Calculated properties

r²SCAN predicts that the strontium scandium aluminum oxide SrScAlO4 (No. 62) has a theoretical bandgap energy of 4.82 eV. As measured, Fe2O3 (Pna21) has a saturation moment per atom of 0.09378 μB (nanostructure, 5 K, SQUID magnetometry). r2SCAN+U+rVV10 predicts that epsilon-Fe2O3 has a magnetic moment of 0.00 μ_B/atom. PBE predicts that CeRh4In3 intermetallic (No. 123) has a magnetic moment of 0.03 μ_B/atom. PBE gives TiMnFe4Si2 (I41/amd) a cell volume per atom of 11.2 Å3/atom. r²SCAN predicts that Ba4PbBi2 intermetallic (No. 122) has a cell volume per atom of 44.0 Å3/atom. r2SCAN+U predicts that Fe1 Ga1 O8 Sb2 (No. 47) has a cell volume per atom of 10.9 Å3/atom. r²SCAN predicts that the sodium calcium manganese oxide Na3CaMnO5 (No. 1) has a maximum on-site magnetic moment of 1.67 μB, a magnetization of 0.00 T and a magnetic energy difference ΔE = E_other − EFM (lowest-energy other order) of -1.8 meV per magnetic atom. r²SCAN gives NaCr5S8 (P2/m) a theoretical Eg (direct) of 1.14 eV. r²SCAN gives GdHfOs2 intermetallic (No. 225) a cell volume per atom of 18.4 Å3/atom. r²SCAN predicts that the lithium chromium selenide LiCrSe2 (No. 227) has a cell volume per atom of 18.4 Å3/atom. r2SCAN+D4 gives PBrCl4 (P-43m) a cell volume per atom of 32.3 Å3/atom. r²SCAN predicts that monoclinic LiMnO2 (C2/m) has a magnetic moment of 0.00 μ_B/atom.